First-principles data

| Crystal | Space group | System | Method | Remark | Result | experiment |
|---|---|---|---|---|---|---|
| AlIn2GaAs2P2 | Cmm2 | - | r²SCAN | - | average bond length from P to its 4 closest atoms 2.478 Å | - |
| monoclinic ordered In₀.₅Ga₀.₅AlO₃ | Cm, no. 8 | neutral Ga antisite on the Al site (4-fold site), relative to the pure elements, supercell of 30 atoms | PBE | - | E_f 2.71 eV | - |
| tetragonal AuCuFe₂Bi₂(001) surface | P-4m2, no. 115 | film thickness 7.6 Å | PBEsol | - | magnetization M 0.94 μ_B/atom | - |
| hexagonal WN (tungsten mononitride) | P6₃/mmc, no. 194 | (10-10) slab, film thickness 7.3 Å | MACE-MPA-0 (machine-learned potential) | - | E_surf 1.61 J/m^2 | - |
| monoclinic ordered HfS₀.₂₅Se₁.₅Te₀.₂₅ | Pm, no. 6 | neutral Te interstitial, cell size N_atoms = 24 | PBE+D3(BJ) | - | maximum displacement of a host atom from its unrelaxed position 1.951 Å | - |
| rhombohedral MnBi₂Te₄ | R-3m, no. 166 | 2D sheet, 2L | HSE06 | - | maximum local spin moment 4.443 μB | - |
| monoclinic VCo₂NiSi₂ | P2₁/m, no. 11 | - | PBEsol | - | N(E) within ~0.4 eV of EF 0.864 states/eV per atom | - |
| Ga3AlAs4 | P3m1 | neutral Ga vacancy (site 1 of 3), 32-atom cell, from the pure elements | PBE | - | E_f 3.11 eV | - |
| hexagonal ordered W₀.₅Mo₀.₅S₂ | P-6m2, no. 187 | - | rVV10 | - | calculated density 6.081 g/cm³; average nearest-neighbour interatomic distance 2.438 Å; lattice parameter a 3.214 Å; lattice parameter c 12.45 Å; average bond length from S to its 3 closest atoms 2.438 Å | - |
| 1T-SnSSe | - | 2D sheet, 4L | HSEsol | doubtful: the run may have ended in a false, metastable or unconverged electronic or spin state | VBM depth below vacuum 6.82 eV | - |
| NaFeAs | P4/nmm | - | LDA | - | cell volume per atom 16.4 Å³ per atom | - |
| monoclinic Ti₆GaAl₅ | C2/m, no. 12 | neutral Ga antisite on the Al site (site 1 of 3), cell size N_atoms = 36 | r²SCAN | - | N(E) within ~0.4 eV of EF 0.753 states/eV per atom | - |
| CuAu-type LiBi(110) surface | - | film thickness 4.7 Å | PBEsol | - | vacuum work function 3.52 eV | - |
| CuPt-ordered InP₀.₅As₀.₅(11-20) surface | - | film thickness 4.2 Å | PBEsol | - | conduction band minimum below the vacuum level 3.64 eV | - |
| AgAl3 | C2/m | (100) surface, 14.3 Å film | PBE+D3(BJ) | doubtful: it includes the strain energy of another functional's geometry | E_surf 1.06 J/m^2 | - |
| orthorhombic TiMo₃S₄Se₄ | Pmm2, no. 25 | neutral Mo antisite on the Se site (next to 2 Mo and 1 Ti), relative to the pure elements, supercell of 24 atoms | r2SCAN+rVV10 | - | E_f 3.32 eV | - |
| cubic Li₃Au(110) surface | Fm-3m, no. 225 | film thickness 11.0 Å | PBEsol | - | vacuum work function 3.31 eV | - |
| trigonal Ta₄CrW₃N₈ | P3m1, no. 156 | - | MS2 | doubtful: it includes the strain energy of another functional's geometry | E_f -0.69 eV per atom | - |
| monoclinic ordered In₀.₅Ga₀.₂₅Al₀.₂₅As(010) surface | Cm, no. 8 | film thickness 4.2 Å | PBE | - | VBM depth below vacuum 5.25 eV | - |
| delta′-LiAl₃(111) surface | Pm-3m, no. 221 | film thickness 20.9 Å | PBE+D3 | - | N(E) within ~0.2 eV of EF 0.388 states/eV per atom | - |
| rhombohedral ScSbSe₂Te | R3m, no. 160 | - | PBE+D3(BJ) | doubtful: the gap is so narrow that the bands may be inverted | me* 0.78 m₀ | - |
| orthorhombic VNbS₄(010) surface | Cmmm, no. 65 | film thickness 4.1 Å | PBEsol | - | E_surf 0.74 J/m^2 | - |
| MnP-type iridium monosilicide(100) surface | Pnma, no. 62 | film thickness 5.5 Å | PBEsol | - | vacuum work function 5.25 eV | IrSi (Pnma): work function 5.08 eV (photoemission in UHV) |
| Cu3RhCo2Al6 | Cmmm | - | PBEsol | doubtful | maximum local spin moment 0.206 μB | - |